HSE gives OsVTe3 (P21/m) a computed band gap of 0.00 eV. HSE gives CuAl3As2Se2 (P-4m2) a computed band gap of 2.03 eV. HSE gives HgGeTe (P3m1) a computed band gap of 0.00 eV. GW (G0W0@r2SCAN) gives rhombohedral YOF (R-3m) a computed band gap of 7.62 eV. In the lab, it shows a band gap of 7.2 eV (powder). GW (G0W0@HSE06) gives HgCd2Se2S (Cmc2_1) a computed band gap of 1.55 eV. r²SCAN gives Ti3ON3 (I-43m) a computed band gap of 0.00 eV. HSE predicts that SrCaSn (Pnma) has a computed band gap of 0.68 eV. r²SCAN gives Ti5VIr6 (Immm) a computed band gap of 0.00 eV.